Computed values

crystal	symmetry	system	measured	theory	atomic volume [Å3/atom]
Ti22N29	C2/m, #12	-	-	r2SCAN meta-GGA	10.6
Na26ScNb7O32	P1	-	-	r2SCAN meta-GGA	12.2
Pd4Cd3Al	P4/mmm	-	-	r2SCAN meta-GGA	16.3
ordered In0.2Al0.8N	Cmc2_1, #36	-	-	HSEsol	11.1
AlNa3Te3	Cmce, #64	-	AlNa3Te3 (P21/c): volume 31.50 Å³/atom (diffraction)	r2SCAN+rVV10	32.7
InGa3Te4	P3m1	-	-	r2SCAN+rVV10	31.7
PdCd7Hg8O16	P2_1/c, #14	no spin	-	HSE06 hybrid DFT	16.5
Ca8As2S5	C2/m, #12	-	-	r2SCAN meta-GGA	25.0
ZnSr2O3	Immm, #71	-	-	GGA-PBEsol	14.7
ScSi2	Cmcm	-	ScSi2 (P6/mmm): volume 15.02 Å³/atom (diffraction)	r2SCAN meta-GGA	16.8
Ir4LuB4	P4_2/n, #86	-	-	r2SCAN meta-GGA	12.6
Al4Zn3Ba4Si16	P-43n, #218	-	-	r2SCAN meta-GGA	22.0
SnCs6O	C2/m, #12	-	-	r2SCAN meta-GGA	61.8
cristobalite-type BPO4	-	-	volume 10.38 Å³/atom (diffraction)	HSE06 hybrid DFT	10.7
Ta7Cs4Se14	P6_3/m, #176	-	-	r2SCAN meta-GGA	28.5
TiCr2O8	C2/m, #12	-	-	r2SCAN+rVV10	12.9